Al2SSe2 (I41md); PET-OMAD-S+D3(BJ) (machine-learned potential) (remark: without LO-TO splitting); ω_max(Γ): 499 cm⁻¹
ordered Sc0.4In0.2Al0.4N (R-3m); GGA-PBEsol (remark: without LO-TO splitting); ω_max(Γ): 709 cm⁻¹
Ga2InAsSb2 (Imm2); GGA-PBEsol (remark: without LO-TO splitting); ω_max(Γ): 226 cm⁻¹
D022 VAl3 (I4/mmm), -0.8% uniaxial strain along [100]; MACE-MPA-0 (machine-learned potential) (remark: without LO-TO splitting); ω_max(Γ): 333 cm⁻¹
MgCdPb2Sb4 (I-4); SevenNet-l3i5 (machine-learned potential) (remark: without LO-TO splitting); ω_max(Γ): 223 cm⁻¹
delafossite CuInO2, +1.5% uniaxial strain along [11-20], other dimensions held; GGA-PBEsol (remark: without LO-TO splitting); ω_max(Γ): 645 cm⁻¹ [measured: unstrained CuInO2 (3-layer polytype, R-3m): highest zone-centre phonon 678 cm⁻¹ (powder, Raman)]
Zn2Cd3SeS4 (Cm); PET-MAD-S 1.6 (machine-learned potential) (remark: without LO-TO splitting); ω_max(Γ): 316 cm⁻¹
BaTe3 (C2/m); GGA-PBEsol (remark: without LO-TO splitting); ω_max(Γ): 127 cm⁻¹
Ba2CN2Br2 (C2/m), -1% biaxial strain in the (001) plane; GGA-PBEsol (remark: without LO-TO splitting); ω_max(Γ): 1989 cm⁻¹
ScSbSe (I4/mmm); HSE (remark: without LO-TO splitting); ω_max(Γ): 229 cm⁻¹
AgAl2S3I (Cm); r²SCAN (remark: without LO-TO splitting); ω_max(Γ): 463 cm⁻¹
stannite Cu2ZnSiTe4, +1.2% biaxial strain in the (100) plane; r²SCAN (remark: without LO-TO splitting); ω_max(Γ): 344 cm⁻¹
ordered Si0.5Sn0.25Ge0.25 (Cc), +2% uniaxial strain along [001], other dimensions held; SevenNet-0 (machine-learned potential) (remark: without LO-TO splitting); ω_max(Γ): 417 cm⁻¹
chalcopyrite CuGaS2 (I-42d); r²SCAN (remark: without LO-TO splitting); ω_max(Γ): 361 cm⁻¹ [measured: highest zone-centre phonon 372 cm⁻¹ (chalcopyrite, Raman spectroscopy)]
Sn3PbSi (R3m), on the lattice of Sn3GeSi; GGA-PBEsol (remark: without LO-TO splitting); ω_max(Γ): 350 cm⁻¹
PtNi3O6 (R3); HSE (remark: without LO-TO splitting); ω_max(Γ): 688 cm⁻¹
cinnabar-type CdTe (P3121); GGA-PBEsol (remark: without LO-TO splitting); ω_max(Γ): 170 cm⁻¹ [measured: CdTe (F-43m): highest zone-centre phonon 141 cm⁻¹ (Raman scattering)]
Ta2V2CN (P-3m1); HSE (remark: without LO-TO splitting); ω_max(Γ): 721 cm⁻¹
A15 V3Sn, -0.5% uniaxial strain along [110]; r²SCAN (remark: without LO-TO splitting); ω_max(Γ): 265 cm⁻¹
ordered In0.5Al0.5P (I-42d), -1.5% biaxial strain in the (001) plane; HISS+SOC (remark: without LO-TO splitting); ω_max(Γ): 464 cm⁻¹
TiCoAl2 (P4/mmm); GGA-PBEsol (remark: without LO-TO splitting); ω_max(Γ): 411 cm⁻¹
Li2ZnI4 (Cmmm); r²SCAN+D3(BJ) (remark: without LO-TO splitting); ω_max(Γ): 291 cm⁻¹
B2AsSb (R3m), +1.5% uniaxial strain along [1-100]; r²SCAN (remark: without LO-TO splitting); ω_max(Γ): 672 cm⁻¹
LaTaN2Te (P4mm); r²SCAN (remark: without LO-TO splitting); ω_max(Γ): 558 cm⁻¹
Ca4AsP11 (P1), +2% biaxial strain in the (100) plane; GGA-PBEsol (remark: without LO-TO splitting); ω_max(Γ): 452 cm⁻¹
Pt2Mo-type VNi2 (Immm), -1.6% biaxial strain in the (001) plane; r²SCAN (remark: without LO-TO splitting); ω_max(Γ): 294 cm⁻¹
Ti2Mo2Ru (I4/mmm); PET-OMat-S (machine-learned potential) (remark: without LO-TO splitting); ω_max(Γ): 328 cm⁻¹
Bi4SOSe2Cl4 (Cm), +3% uniaxial strain along [001]; rVV10 (remark: without LO-TO splitting); ω_max(Γ): 413 cm⁻¹
Ga5AlP4Sb2 (Pmm2); GGA-PBEsol (remark: without LO-TO splitting); ω_max(Γ): 409 cm⁻¹
CdAg2ZrS4 (I-4); PET-OMat-S (machine-learned potential) (remark: without LO-TO splitting); ω_max(Γ): 352 cm⁻¹
Ag3VTe4 (P-43m); HISS (remark: without LO-TO splitting); ω_max(Γ): 278 cm⁻¹
CuNiO2 (C2/m), +0.5% biaxial strain in the (001) plane; GGA-PBEsol (remark: without LO-TO splitting); ω_max(Γ): 438 cm⁻¹